Calculations on trigonal In4 Se7 Sn1 (space group P-3m1, No. 164) with rev-vdW-DF2 (remark: without LO-TO splitting) yield a highest zone-center phonon of 189 cm⁻¹.

Calculations on monoclinic Ag1 Cu1 (space group P21/m, No. 11) with MACE-MPA-0 (machine-learned potential) (remark: without LO-TO splitting) yield a highest zone-center phonon of 197 cm⁻¹.

Calculations on rhombohedral F2 Np1 O2 (space group R-3m, No. 166) (+2% strain applied along the [11-20] axis) with rVV10 (remark: without LO-TO splitting) yield a highest zone-center phonon of 914 cm⁻¹.

Calculations on hexagonal Co7 Mo1 (space group P-6m2, No. 187) with r²SCAN (remark: doubtful; without LO-TO splitting) yield a highest zone-center phonon of 279 cm⁻¹.

With HSE, we obtain for tetragonal Ga4 Ge1 Pb4 S12 (space group P-421c, No. 114) (remark: without LO-TO splitting) a highest zone-center phonon of 410 cm⁻¹.

Calculations on hexagonal Ir1 Pb1 Zr1 (space group P-62m, No. 189) with PET-MAD-S 1.6 (machine-learned potential) (remark: without LO-TO splitting) yield a highest zone-center phonon of 182 cm⁻¹.

Calculations on zinc-blende HgSe with GGA-PBEsol (remark: without LO-TO splitting) yield a highest zone-center phonon of 125 cm⁻¹. As measured, it has a highest zone-centre phonon of 132 cm⁻¹ (far-infrared reflectivity).

Calculations on ZrTa3Si2 (space group Fmm2) with MACE-MPA-0 (machine-learned potential) (remark: without LO-TO splitting) yield a highest zone-center phonon of 338 cm⁻¹.

With MACE-MPA-0 (machine-learned potential), we obtain for Sc4Fe2O (space group I4/mmm) (remark: without LO-TO splitting) a highest zone-center phonon of 428 cm⁻¹.

With GGA-PBEsol, we obtain for monoclinic O8 Sn1 Ti2 Zn2 (space group C2/m, No. 12) (remark: without LO-TO splitting) a highest zone-center phonon of 677 cm⁻¹.

With PET-OMat-S (machine-learned potential), we obtain for monoclinic Ag1 Co4 Rh3 (space group Cm, No. 8) (remark: without LO-TO splitting) a highest zone-center phonon of 285 cm⁻¹.

Calculations on a free-standing 2D crystal of Cl2 Zn1 (under an in-plane biaxial strain of +0.75%) with LDA (remark: without LO-TO splitting) yield a highest zone-center phonon of 286 cm⁻¹.

With rVV10, we obtain for triclinic C12H36Cl12O6S6Tc3 (space group P-1, No. 2) (remark: without LO-TO splitting) a highest zone-center phonon of 3094 cm⁻¹.

With MACE-MPA-0 (machine-learned potential), we obtain for monoclinic Mo1 W6 (space group C2/m, No. 12) (remark: without LO-TO splitting) a highest zone-center phonon of 226 cm⁻¹.

With MACE-MPA-0 (machine-learned potential), we obtain for orthorhombic Ru1 Te5 (space group Cmmm, No. 65) (remark: doubtful: it relaxed to a cell whose proportions differ from the given one's by over 8%; without LO-TO splitting) a highest zone-center phonon of 165 cm⁻¹.

Calculations on orthorhombic Cu1 Rh1 Se4 Sn1 (space group Imma, No. 74) with MACE-MPA-0 (machine-learned potential) (remark: without LO-TO splitting) yield a highest zone-center phonon of 218 cm⁻¹.

Calculations on monoclinic Cd1 Li2 S2 Si1 Te2 (space group C2, No. 5) with SG4 (remark: without LO-TO splitting) yield a highest zone-center phonon of 514 cm⁻¹.

Calculations on rhombohedral Al6 O1 (space group R-3m, No. 166) (lattice parameters set to Ga6O values) with GGA-PBEsol (remark: without LO-TO splitting) yield a highest zone-center phonon of 682 cm⁻¹.

With GGA-PBEsol, we obtain for tetragonal Au2 Cu1 Pb1 Se4 (space group I-42m, No. 121) (remark: without LO-TO splitting) a highest zone-center phonon of 205 cm⁻¹.

With MACE-MPA-0 (machine-learned potential), we obtain for hexagonal Au1 La1 Pb1 (space group P63mc, No. 186) ([1-100]–[0001] shear strain: +1.5%) (remark: without LO-TO splitting) a highest zone-center phonon of 121 cm⁻¹.

With PET-OMat-S+D3(BJ) (machine-learned potential), we obtain for triclinic Ga2 Mg1 S1 Se3 (space group P1, No. 1) (remark: without LO-TO splitting) a highest zone-center phonon of 341 cm⁻¹.

With HSE, we obtain for hexagonal Ba3 Ga1 In2 Mg3 (space group P-62m, No. 189) (remark: without LO-TO splitting) a highest zone-center phonon of 200 cm⁻¹.

With GGA-PBEsol, we obtain for monoclinic Al1 Cd1 Li1 Te3 (space group Cm, No. 8) (remark: without LO-TO splitting) a highest zone-center phonon of 358 cm⁻¹.

With GGA-PBEsol, we obtain for a free-standing 2D crystal of S2 Sn1 (remark: without LO-TO splitting) a highest zone-center phonon of 357 cm⁻¹.